Computed values

- MnFeCo2Pt6 [P21/m, monoclinic]: r²SCAN (remark: not the ground state) net moment 1.33 μB/atom
- Cu2In3Bi2 [C2/m, monoclinic]: optB88-vdW density of states within about 0.2 eV of the Fermi level 0.373 states/eV per atom
- C6Cl2N2S4 [P21/c, monoclinic], P = 4 GPa: DD-r2SCANH computed smallest direct gap 1.373 eV
- LaPd2Sb [Fm-3m, cubic]: GGA-PBEsol density of states within about 0.2 eV of the Fermi level 0.368 states/eV per atom, mean Fermi velocity 5.318 10⁵ m/s
- GaAlO3 [Cmc21, orthorhombic]: MACE-MPA-0+D3(BJ) (machine-learned potential) energy of formation -2.57 eV/atom
- PtAgCu6 [P4/mmm, tetragonal]: LDA (remark: doubtful: it includes the strain energy of another functional's geometry) energy of formation -0.02 eV/atom
- AuHgS [Cmcm, orthorhombic]: PET-OMAD-S (machine-learned potential) (remark: doubtful: it relaxed to a cell whose proportions differ from the given one's by over 8%) energy of formation 0.05 eV/atom
- Mn5Au3 [P4/mmm, tetragonal]: PBEsol+SOC (remark: not the ground state) net moment 2.18 μB/atom
- C18H4Cl4N4S4 [P-1, triclinic], P = 1.5 GPa: HSE06+D3 volume 12.9 Å³/atom; vs expt.: C18H4Cl4N4S4 (P-1) at ambient pressure: volume 13.47 Å³/atom (93 K, diffraction)
- NbCo5 [Cmmm], spins alternating (100) planes: GGA-PBEsol net moment 0.00 μB/atom
- Ti2MnRh2CoAl2 [P-4m2, tetragonal]: PET-OMat-S (machine-learned potential) shear modulus (Hill average) 91.16 GPa, Young's modulus (Hill average) 233.9 GPa, elastic constant C11 304.8 GPa, elastic constant C12 109.6 GPa, elastic constant C13 124.9 GPa, elastic constant C33 289.2 GPa
- CsCN5O2 [Cc, monoclinic]: r²SCAN computed band gap 3.13 eV
- BeMn3Te4 [P-4m2, tetragonal], uniaxial [110] strain of +1.5%: GGA-PBEsol hole mass (harmonic mean over directions) 0.776 m_e, largest spin moment on one atom 4.092 μB, energy relative to the unstrained cell 0.473 meV/atom, uniaxial stress, positive in tension 0.389 GPa
- PdCu4Ag2In2 [C2/m, monoclinic]: HSE06 (remark: doubtful: it relaxed to a cell whose proportions differ from the given one's by over 8%) computed band gap 0.00 eV
- cobalt distannide (CoSn2) [I4/mcm, tetragonal], uniaxial [001] strain of -1.5%: GGA-PBEsol density of states within about 0.2 eV of the Fermi level 0.468 states/eV per atom, energy relative to the unstrained cell 2.281 meV/atom, uniaxial stress, positive in tension -2.944 GPa
- B8 beryllium telluride, P = 20 GPa: HSE03 volume 15.7 Å³/atom
- PbCdF4 [P4/mmm]: DD-r2SCANH computed band gap 6.11 eV
- cesium manganese bromide (CsMnBr3) [P63/mmc, hexagonal], +2% (0001) biaxial strain, out-of-plane dimension fixed: GGA-PBEsol (remark: not the ground state; doubtful) hole mass (harmonic mean over directions) 1.195 m_e
- L12-ordered Fe3Pt, (111) in-plane biaxial strain of +0.5%: LAK net moment 2.34 μB/atom; vs expt.: unstrained Fe3Pt (Cu3Au type, Pm-3m): saturation moment per atom 2.24 μB (0 K, ordered state)
- NbMoCdC [P-3m1, trigonal]: GGA-PBEsol (remark: without LO-TO splitting) top optical phonon 681 cm-1
- ZnInGaSe3Te [P1, triclinic], uniaxial [100] strain of +2.4%: revM06 computed band gap 3.41 eV
- AuAlS2 [P42/m]: GGA-PBEsol (remark: doubtful: it relaxed to a cell whose proportions differ from the given one's by over 8%) energy of formation -0.65 eV/atom
- 1T-hafnium diselenide, uniaxial [0001] strain of +3%: GLLB-SC computed band gap 1.17 eV; vs expt.: unstrained HfSe2 (P-3m1): band gap 1.13 eV
- InGa3As2Bi2 [Pmm2, orthorhombic]: GGA-PBEsol density of states within about 0.2 eV of the Fermi level 0.066 states/eV per atom